First-principles data

HSE06 predicts that MgCd2HgS4 [I-42m] (+1.6% uniaxial strain along [100], other dimensions held) has a computed smallest direct gap of 2.161 eV, a median energy of the optical transitions of 6.947 eV, an energy relative to the unstrained cell of 1.215 meV/atom and a uniaxial stress, positive in tension of 1.153 GPa.
rVV10 predicts that monoclinic C7H8N4Te [P2_1] (-3% (010) biaxial strain, out-of-plane dimension fixed) (remark: doubtful: the cell isn't fully relaxed) has a computed smallest direct gap of 1.348 eV.
HSE06 gives orthorhombic NbTlF8 [Amm2] (using the ScNbF8 cell parameters) a computed smallest direct gap of 4.951 eV.
HSE06@PBE predicts that Mg2CdZnO4 [Pm] has a computed smallest direct gap of 2.971 eV.
r2SCAN predicts that rhombohedral WLuN3 [R3c] has a computed smallest direct gap of 1.951 eV.
evGW0@r²SCAN gives cubic ZnTiF6 (zinc hexafluorotitanate) [Fm-3m] (external pressure of 12 GPa) a computed smallest direct gap of 10.14 eV.
HSE06 predicts that rhombohedral SnSrS2 [R-3m] has a computed smallest direct gap of 1.850 eV and a hole mass (harmonic mean over directions) of 0.340 m_e.
DD-RSH-CAM gives orthorhombic TlK2PO4 [Imm2] (+0.75% equibiaxial strain in (001)) a computed smallest direct gap of 6.785 eV.
DD-RSH-CAM gives triclinic C34H26 [P-1] (external pressure of 1 GPa) a computed smallest direct gap of 3.314 eV.
HSE06+D3 gives monoclinic C7H3F2N [P2_1/m] a computed smallest direct gap of 4.625 eV.
HSE06 gives AgAuZnSiS4 [I-4] (+1% biaxial strain in the (001) plane) a computed smallest direct gap of 1.943 eV, an energy relative to the unstrained cell of 0.874 meV/atom and a mean in-plane stress, positive in tension of 0.724 GPa.
HSE06 gives tetragonal CoCsC4O4 [I-4] (-1% equibiaxial strain in (001)) a computed smallest direct gap of 5.184 eV.
HSE06 gives rhombohedral Zn4BeS5 [R3m] a computed smallest direct gap of 3.728 eV.
GAM gives K2Li2HfS4 [C2/m] (+2.25% shear strain between [010] and [001]) a computed smallest direct gap of 1.721 eV.
AM05 predicts that tetragonal NbRb3O4 [I-42m] (+1.5% equibiaxial strain in (100)) has a computed smallest direct gap of 3.447 eV.
GW (G₀W₀@r²SCAN) predicts that Na6Si2O7 [P2/c] (on the lattice of Ag6Si2O7) has a computed smallest direct gap of 6.061 eV.
HSE06 predicts that beta-TaNO [P2_1/c] (external pressure of 10 GPa) has a computed smallest direct gap of 3.352 eV. In experiments on TaNO (P21/c) at ambient pressure, the smallest direct gap is 2.67 eV (powder, optical).
HSE06 gives pyrite-type SnO2 [Pa-3] (+3.38% shear strain between [110] and [001]) a computed smallest direct gap of 2.663 eV, an energy relative to the unstrained cell of 4.909 meV/atom and a shear stress of 4.213 GPa. When unstrained SnO2 (rutile, P42/mnm) is measured, the band gap is 3.7 eV (0 K).
rev-vdW-DF2 predicts that monoclinic Pt2TiS5Se [Cm] (uniaxial [100] strain of +1.5%) has a computed smallest direct gap of 0.637 eV.
r2SCAN gives trigonal HgAsP [P3m1] (remark: doubtful: it relaxed to a cell whose proportions differ from the given one's by over 8%) a computed smallest direct gap of 1.090 eV.
r²SCAN+D3(BJ) predicts that tetragonal GeBr4 (germanium tetrabromide) [I-42m] (external pressure of 4.5 GPa) has a computed smallest direct gap of 2.956 eV.
DD-r²SCANH predicts that BaPb2Te3 [P-3m1] (+1% biaxial strain in the (0001) plane, other dimensions held) has a computed smallest direct gap of 1.844 eV and a median energy of the optical transitions of 3.437 eV.
HSE06 predicts that CsInMo2O8 [P-3m1] (-1.2% uniaxial strain along [11-20]) has a computed smallest direct gap of 5.801 eV, an energy relative to the unstrained cell of 0.595 meV/atom and a uniaxial stress, positive in tension of -0.702 GPa.
r²SCAN+D3(BJ) predicts that monoclinic Sb2TeSeS [C2/m] (remark: doubtful: the gap is so narrow that the bands may be crossed or inverted) has a computed smallest direct gap of 0.086 eV.